DFT results

Calculations on an isolated sheet of monoclinic Mn₂P₂S₃Te₃ (Cm, monoclinic) (2-layer slab) with rev-vdW-DF2 (remark: doubtful) yield a vacuum work function of 5.12 eV.

With PET-OMat-S (machine-learned potential), we obtain for hexagonal ZrCo₆Si₆ (P6/mmm, hexagonal) an E_form of -0.60 eV per atom.

Calculations on neutral Vac_As (site 3 of 6) in triclinic InGaAs₂ (P1, triclinic) (periodic cell with 24 atoms) with GGA-PBEsol yield a mean radial displacement of the defect's first coordination shell (positive outward) of -0.105 angstrom and a largest host-atom relaxation distance of 0.570 angstrom.

Calculations on the MoSi2-type Ti₂Pd (100) surface (I4/mmm, tetragonal) (film thickness 4.6 Å) with PET-OMat-S (machine-learned potential) yield a surface formation energy of 2.02 J/m².

With LDA, we obtain for neutral Vac_Si (site 2 of 7) in monoclinic Ge₃Si₇ (Cm, monoclinic) (30-site supercell, μ_Si at the Si-rich limit) a ΔE_f of 2.54 eV.

With r²SCAN, we obtain for tetragonal AlBP₂ (P4̄m2, tetragonal) (remark: doubtful: the cell and its end members may not have kept one structure) a formation energy referenced to the F4̄3m phases of AlP and BP of 278.1 meV/atom.

Calculations on the monoclinic CdHg₂ZnS₄ (010) surface (Cm, monoclinic) (film thickness 4.1 Å) with GGA-PBE yield a surface formation energy of 0.18 J/m².

Calculations on neutral Nᵢ in Mo₂AlC MAX phase (32-atom cell, chemical potentials of the pure elements) with WC (remark: doubtful: it includes the strain energy of another functional's geometry) yield a ΔE_f of -1.46 eV.

Calculations on orthorhombic PdNiSi₂ (Pmc2₁, orthorhombic) with GGA-PBEsol yield an a-axis lattice constant of 3.376 angstrom, a unit-cell edge length b of 5.839 angstrom and a c-axis lattice parameter of 5.346 angstrom.

Calculations on Sr5Sb3O12 (P-1) with SevenNet-0 (machine-learned potential) yield an E_form of -2.27 eV per atom.

Calculations on ScInAlGaN4 (Imma) with PET-MAD-S 1.6 (machine-learned potential) yield a volume of 10.3 Å³ per atom.

With GGA-PBE, we obtain for the half-Heusler TiPtGe (110) surface (F4̄3m, cubic) (film thickness 6.4 Å) a surface formation energy of 1.89 J/m².

With GGA-PBEsol, we obtain for the (111) facet of cubic tin(II) fluoride (SnF₂) (Fm3̄m, cubic) (film thickness 6.7 Å) an electron affinity χ of 1.71 eV.

Calculations on the monoclinic CoNiSi₄ (100) surface (C2/m, monoclinic) (film thickness 6.2 Å) with LDA yield a vacuum work function of 5.11 eV.

With PBE0@PBE, we obtain for InGaN2 (I-42d) a calculated direct gap E_g,dir of 1.860 eV. In experiments on In0.5Ga0.5N (alloy, wurtzite, P63mc), the band gap is 1.75 eV (film, 295 K, optical absorption).

With GGA-PBE, we obtain for the monoclinic CoAsP (100) surface (P2₁, monoclinic) (film thickness 15.6 Å) a calculated bandgap of 0.00 eV.

Calculations on a neutral N interstitial in fluorite-type CoSi2 (Fm-3m) (48-atom cell, from the pure elements) with PET-MAD-S 1.6 (machine-learned potential) yield a ΔE_f of 2.09 eV.

Calculations on the orthorhombic ZrNiSi₂ (100) surface (Pmn2₁, orthorhombic) (film thickness 3.9 Å) with GGA-PBE (remark: doubtful) yield a density of states N(E) averaged over approximately E_F ± 0.2 eV of 0.446 states/eV per atom.

Calculations on monoclinic CuAl₄ (C2/m, monoclinic) with GGA-PBE yield an a-axis lattice constant of 9.198 angstrom, a unit-cell edge length b of 2.836 angstrom, a c-axis lattice parameter of 6.869 angstrom, a theoretical density of 3.691 g/cm^3, a mean distance to the closest neighbouring atom of 2.692 angstrom and an angle β between the conventional lattice vectors a and c of 120.6 degrees.

With GGA-PBEsol, we obtain for an isolated sheet of Ge₅SiP₆ an electron affinity χ of 3.96 eV.

With r²SCAN, we obtain for orthorhombic zinc orthostannate (Zn₂SnO₄) (Pbam, orthorhombic) a volume of 11.6 Å³ per atom.

Calculations on the (11-20) surface of In5P2AsSb2 (R3m) (8.7 Å film) with HSE03 yield a calculated direct gap E_g,dir of 1.322 eV.

With GGA-PBE, we obtain for the monoclinic zirconium dioxide (010) surface (P2₁/c, monoclinic) (film thickness 10.4 Å) (remark: doubtful: it includes the strain energy of another functional's geometry) a surface formation energy of 2.33 J/m². Experiment gives ZrO2 (monoclinic, P21/c) a mean surface energy of 3.4 J/m² (surface enthalpy, anhydrous surface, averaged over facets, calorimetry on nanoparticles).

Calculations on neutral Cᵢ in monoclinic NiAl₇ (C2/m, monoclinic) (periodic cell with 32 atoms) with r²SCAN yield a density of states N(E) averaged over approximately E_F ± 0.4 eV of 0.325 states/eV per atom.